With DFT (LDA), we obtain for WV6Ge (Pm-3) a mean atomic volume of 13.2 Å³/atom.
Calculations on Al3In2As5 (I-4m2) with TM yield a mean atomic volume of 24.6 Å³/atom.
With PET-MAD-S 1.6 (machine-learned potential), we obtain for A15 InNb3 a mean atomic volume of 18.8 Å³/atom. In the lab, InNb3 (Pm-3n) shows a volume of 18.64 Å³/atom (diffraction).
Calculations on MoNbCSn (P-3m1) with DFT (PBEsol) yield a mean atomic volume of 15.0 Å³/atom.